First-principles data

- hexagonal WTe2 (P-6m2, #187), (0001) in-plane biaxial strain of -1.5%, no out-of-plane cell relaxation: rev-vdW-DF2 theoretical band-gap energy 0.85 eV; vs experiment: WTe2 (Pmn21): band gap 0.07 eV (nanostructure, 1 layer, micro-focus laser ARPES at 30-40 K)